First-principles data

Task: estimate the HSE06 result for rhombohedral Be4SiC3 in R-3m.
Answer: theoretical E_g^dir 4.26 eV

Task: estimate the HSE06 result for hexagonal AuCrS2 in P63/mmc.
Answer: theoretical E_g^dir 2.72 eV and density ρ 6.69 g/cm^3

Q: What does r²SCAN give for orthorhombic AlHf3N5 in Pnma?
A: The theoretical E_g^dir is 1.41 eV.

Q: What does HSE06 give for hexagonal BaBe2(BO3)F3 in P6322?
A: The theoretical E_g^dir is 8.08 eV.

Task: estimate the r²SCAN result for rhombohedral BaCu4N2 in R-3m.
Answer: theoretical E_g^dir 0.39 eV

Task: estimate the HSE06 result for MgZn2Se3 in Imm2.
Answer: theoretical E_g^dir 2.77 eV

Q: What does r²SCAN give for monoclinic BaLaSbO5 in P21/c?
A: The theoretical E_g^dir is 4.02 eV.

When CuI (F-43m) is measured, the band gap is 2.95 eV.
Task: estimate the r2SCAN+rVV10 result for monoclinic copper iodide (CuI) in P21/m.
Answer: theoretical E_g^dir 1.98 eV